DFT results

Sb3AsS3 (R-3m) (+1.5% biaxial strain in the (0001) plane) was studied in r2SCAN+D3(BJ), where its volume equals 25.2 Å³/atom. Mn6ZnSn (Pm, No. 6) (at 2 GPa) was studied in MACE-MPA-0 (machine-learned potential) (remark: doubtful), where its volume equals 13.0 Å³/atom. Fe6InSb (P4/mmm, No. 123) ((001)-plane biaxial strain: +1.2%) was studied in r²SCAN, where its density of states within about 0.2 eV of the Fermi level equals 0.409 states/eV per atom, its spin polarisation near the Fermi level equals -21.34 %, its largest spin moment on one atom equals 2.855 μB, its orbital moment of the most magnetic element equals 0.057 μB, its energy relative to the unstrained cell equals 1.955 meV/atom and its mean in-plane stress, positive in tension equals 1.661 GPa. When GeS2 (I-42d) is measured, the volume is 22.88 Å³/atom (diffraction). Within HSE06+D3(BJ), germanium disulphide (GeS2) (P42/nmc, No. 137) is found to have a volume of 21.3 Å³/atom. Mn4Fe3Pd (Fmmm, No. 69) was studied in TM, where its density of states within about 0.2 eV of the Fermi level equals 1.041 states/eV per atom, its spin polarisation near the Fermi level equals 22.90 % and its largest spin moment on one atom equals 2.766 μB. Within LDA, CuCo2Ni (I-4m2, No. 119) (remark: without LO-TO splitting) is found to have a highest zone-center phonon frequency of 292 cm-1. Within SevenNet-l3i5 (machine-learned potential), Be2HgZn2Se5 (R3m, No. 160) is found to have a lowest optical phonon at the zone centre (negative if imaginary) of 25.28 cm⁻¹. Mn4Ni5 (I4/mmm) was studied in GAM (remark: not the ground state), where its density of states within about 0.2 eV of the Fermi level equals 0.884 states/eV per atom, its spin polarisation near the Fermi level equals -32.23 % and its largest spin moment on one atom equals 3.444 μB. Within LMBJ, C4O6 (P21/c, No. 14) (remark: doubtful) is found to have a hole mass (harmonic mean over directions) of 7.135 m_e. Within LMBJ, In2GaAl2BAs6 (P1) (P1 order with 60% unlike pairs) is found to have a calculated band gap of 0.65 eV. Measurements on Mg2Si (Fm-3m) find a smallest direct gap of 2.17 eV. Mg2Si (Fm-3m) was studied in HSE06, where its calculated smallest direct gap equals 2.623 eV. Within LDA, Mn2Co5Pt (P4mm, No. 99) is found to have a density of states within about 0.2 eV of the Fermi level of 1.459 states/eV per atom, a spin polarisation near the Fermi level of -9.71 % and a largest spin moment on one atom of 2.999 μB.